Calculated properties

We ran PBEsol on Si₃Ge₃N₈ (Cc, no. 9) (sheared by +1.8% between the [001] and [010] axes) and found that its avg. NN distance r_NN is 1.756 Å, its shortest Si–X distance (X in the first shell) is 1.710 Å and its longest center-to-vertex distance in the Si coordination polyhedron is 1.770 Å. When TiVSi₂ (Cmmm, no. 65) (pressurized to 8 GPa) is calculated with RPBE, the cell volume per atom is 13.4 Å³ per atom. We ran MACE-MPA-0 (machine-learned potential) on CrTiCN (P4/mmm) (remark: without LO-TO splitting) and found that its highest Γ-point phonon frequency is 436 cm-1. When In₂AlSb₃ (P3m1, no. 156) is calculated with LDA, the cell volume per atom is 32.0 Å³ per atom. We ran PBEsol on TaNbP₂ (Pc, no. 7) and found that its cell volume per atom is 15.5 Å³ per atom. We ran PBE on IrCo3Si8 (Cmmm) (remark: doubtful: it includes the strain energy of another functional's geometry) and found that its heat of formation is -0.44 eV atom⁻¹. We ran PET-MAD-S 1.6 (machine-learned potential) on BiTaSe₄ (C2/c, no. 15) (remark: doubtful: it relaxed to a cell whose proportions differ from the given one's by over 8%) and found that its softest optical mode frequency at q = 0 (negative if unstable) is 31.28 cm-1. When Pb2HfTiO6 (Pmm2) (-1% uniaxial strain along [010]) is calculated with PBEsol, the a-axis length is 4.021 Å, the unit cell dimension b is 7.856 Å, the length of lattice vector c is 4.202 Å, the crystal density is 9.217 g/cm³, the avg. NN distance r_NN is 2.038 Å and the shortest Ti–X distance (X in the first shell) is 1.773 Å. We ran PBEsol on Sn₄S₃Se (R3̄m, no. 166) and found that its crystal density is 5.546 g/cm³, its avg. NN distance r_NN is 2.887 Å, its a-axis length is 4.099 Å, its length of lattice vector c is 40.12 Å and its mean Sn-site bond distance (CN = 6) is 2.898 Å. We ran RPBE on Mg₁₀AlAs (Amm2, no. 38) (remark: doubtful: it includes the strain energy of another functional's geometry) and found that its heat of formation is -0.02 eV atom⁻¹. When ZrHfC₂ (R3̄m, no. 166) (at the lattice parameters of ZrTaC₂) is calculated with PBEsol (remark: without LO-TO splitting), the highest Γ-point phonon frequency is 726 cm-1. We ran PBE on AgCrS2 (R3m) (+2% uniaxial strain along [0001]) and found that its largest on-site spin moment is 2.714 μ_B, its strain energy is 2.485 meV/atom and its applied uniaxial stress (σ > 0 for tension) is 2.261 GPa. In experiments on AgCrS2 (R3m), the ordered moment is 2.66 μB (for Cr, at 1.5 K, by neutron diffraction, on a powder). When AuCu3-type LaSn₃ is calculated with AM05 (remark: doubtful), the average DOS within approximately ±0.2 eV of the Fermi level is 0.590 states/eV per atom and the mean Fermi velocity ⟨v_F⟩ is 6.235 10⁵ m/s. When PbSi₃C₂Ge₂ (Cm, no. 8) is calculated with PBEsol, the heat of formation is 0.33 eV atom⁻¹. When tetragonal CsO₂ is calculated with rVV10, the average DOS within approximately ±0.2 eV of the Fermi level is 2.116 states/eV per atom and the mean Fermi velocity ⟨v_F⟩ is 0.970 10⁵ m/s. When Hf₃ZrO₈ (Amm2, no. 38) ((001) plane strained biaxially by +0.8%) is calculated with HSE06@PBE, the calculated lowest direct bandgap is 6.379 eV. We ran PBEsol on Ga5As4Sb (R3m) (+2.4% uniaxial strain along [0001]) and found that its cell volume per atom is 24.2 Å³ per atom. We ran PBE on a sheet of TiVPbS6 (on the lattice of TiVSnS6) and found that its calculated band gap is 0.00 eV. We ran PET-OMAD-S (machine-learned potential) on Ge₃SiS₈ (R3̄m, no. 166) (remark: without LO-TO splitting) and found that its highest Γ-point phonon frequency is 435 cm-1. We ran r2SCAN on Ti3NiSi4 (Pm) (+2% biaxial strain in the (001) plane) and found that its average DOS within approximately ±0.2 eV of the Fermi level is 0.459 states/eV per atom, its strain energy is 3.493 meV/atom and its direction-averaged in-plane stress σ_ip (positive for tension) is 2.382 GPa. When Sc3AlN4 (P4/mmm) is calculated with PET-OMAD-S+D3(BJ) (machine-learned potential), the cell volume per atom is 10.3 Å³ per atom. We ran PBE on HfSi3C2Ge2 (P3m1) and found that its cell volume per atom is 15.2 Å³ per atom. We ran GFN1-xTB (tight binding) on PtS2 (P-3m1) (-0.8% uniaxial strain along [1-100]) and found that its strain energy is -184.1 meV/atom and its applied uniaxial stress (σ > 0 for tension) is -4.025 GPa. We ran PBE on RuTa3O8 (Cmmm) (on the lattice of RuIr3O8) and found that its avg. NN distance r_NN is 1.950 Å and its mean Ta-site bond distance (CN = 6) is 1.991 Å.